DFT results

Q: What does PBE give for a (1 1 0)-oriented W$_6$Mo surface in C2/m (thickness t = 13.0 Å) (remark: doubtful: it includes the strain energy of another functional's geometry)?
A: The surface energy per unit area is 3.45 J m⁻².

Q: What does HSE06@PBE give for a (1 1 0)-oriented surface of gallium phosphide (GaP) (thickness t = 17.3 Å)?
A: The computed min. direct gap is 2.399 eV.
As measured, bulk GaP (F-43m) has a smallest direct gap of 2.78 eV (E0 end point of the alloy series).

Task: estimate the rVV10 result for a neutral Se vacancy (site 3 of 5) in W4Se5Te3 in P1 (24-atom cell, from the pure elements).
Answer: E$_{form}$ 2.98 eV

Q: What does rev-vdW-DF2 give for chromium(III) chloride (CrCl$_3$) in P3$_2$12?
A: The largest atomic spin magnetic moment is 2.842 μ_B.
Experimentally, CrCl3 (P3212) has an ordered moment of 2.82 μB (for Cr, 4.2 K).

Q: What does PBE give for palladium (Pd)?
A: The direction-averaged Drude plasma frequency is 7.037 eV and the bulk resistivity × MFP, directional mean is 4.333 10⁻¹⁶ Ω m².
As measured, it has a plasma energy of 6.5 eV (crystalline, Drude range up to 0.16 eV, damping 0.16 eV, optical).

Q: What does PBE give for Ta substituting for W in WNb2 in P-3m1 (under +1% of biaxial strain in the (0001) plane ({111} on the underlying cubic axes), 1 in 9)?
A: The substitution energy is 0.09 eV.

Q: What does rev-vdW-DF2 give for WO2F2 in Cmcm?
A: The average volume per atom is 13.0 A^3/atom.

Q: What does PBEsol give for a neutral C-on-Mo antisite (site 1 of 2) in MoSi2C3 in P3m1 (48-atom cell)?
A: The electronic DOS in a window of about ±0.4 eV centered on the Fermi energy is 0.249 states/eV per atom.

Task: estimate the PW91 result for Zr$_2$Ga in I4/mcm.
Answer: electronic DOS in a window of about ±0.4 eV centered on the Fermi energy 1.032 states/eV per atom

Q: What does MACE-MPA-0+D3(BJ) (machine-learned potential) give for InGaSeTe in P3m1?
A: The heat of formation is -0.41 eV atom⁻¹.

Q: What does PBEsol give for BaSi2 in P6/mmm?
A: The a-axis length is 4.091 Å, the lattice constant c is 5.003 Å, the density ρ is 4.431 g cm⁻³, the nearest-neighbor distance averaged over all atoms is 2.721 Å and the shortest interatomic distance d$_{min}$ is 2.362 Å.
Experiment gives it a = 4.39, c = 4.83 Å (diffraction). Experiment gives BaSi2 (orthorhombic BaSi2 type, Pnma) a density of 3.54 g/cm³.

Task: estimate the vdW-DF-cx result for ordered CdTe$_{0.5}$Se$_{0.5}$ in P$\bar{4}$m2.
Answer: formation energy referenced to the F$\bar{4}$3m phases of CdTe and CdSe 13.79 meV/atom

Q: What does PBEsol give for ZrMoN$_2$ in P$\bar{6}$m2?
A: The compression modulus is 301 GPa.

Task: estimate the LDA result for a (0 1 0)-oriented NbVO$_5$ surface in Cm (thickness t = 5.6 Å).
Answer: valence band maximum below the vacuum level 6.76 eV

Q: What does LDA give for the neutral Cu$_{i}$ defect in 2H-tungsten diselenide (supercell of 24 atoms, under selenium-rich conditions) (remark: doubtful: it includes the strain energy of another functional's geometry)?
A: The E$_{form}$ is 2.27 eV.

Q: What does MACE-MPA-0 (machine-learned potential) give for a (11$\bar{2}$0)-oriented CoCu$_2$ surface in P$\bar{3}$m1 (thickness t = 3.7 Å)?
A: The surface energy per unit area is 1.86 J m⁻².

Q: What does r2SCAN give for a (001) surface slab of MgHg$_2$ (thickness ≈ 14 Å, indices referred to the ordered cell, Ag substituted for the outermost Hg)?
A: The electronic DOS in a window of about ±0.2 eV centered on the Fermi energy is 0.374 states/eV per atom.

Q: What does SevenNet-l3i5+D3(BJ) (machine-learned potential) give for potassium aurate (KAuO$_2$) in P2$_1$/c?
A: The Debye temperature Θ$_D$ from the average sound velocity is 232.9 K.

Q: What does HSE06@PBE give for a (0 0 1)-oriented rock-salt rubidium fluoride surface in Fm$\bar{3}$m (thickness t = 11.5 Å)?
A: The computed min. direct gap is 6.769 eV.
When bulk RbF (Fm-3m) is measured, the band gap is 10.4 eV.

Q: What does PBEsol give for a (0 1 0)-oriented RhCo$_2$ surface in Immm (thickness t = 5.4 Å)?
A: The WF is 4.77 eV.

Q: What does HSE06@PBE give for a (11$\bar{2}$0)-oriented TlNaF$_2$ surface in R$\bar{3}$m (thickness t = 5.2 Å)?
A: The computed VBM–CBM gap is 3.65 eV.

Q: What does r²SCAN+SOC give for a (1 0 1)-oriented C16 Zr$_2$Rh surface (thickness t = 6.3 Å)?
A: The WF is 3.81 eV.

Task: estimate the PBEsol result for the neutral V$_{N}$ defect (4-fold site) in BiTaN$_2$S in P$\bar{6}$m2 (30-atom cell, μ$_i$ = μ$_i$(pure element)).
Answer: E$_{form}$ 0.35 eV

Task: estimate the PBEsol result for ordered ZnS$_{0.625}$Se$_{0.375}$ in P3m1.
Answer: heat of formation -0.76 eV atom⁻¹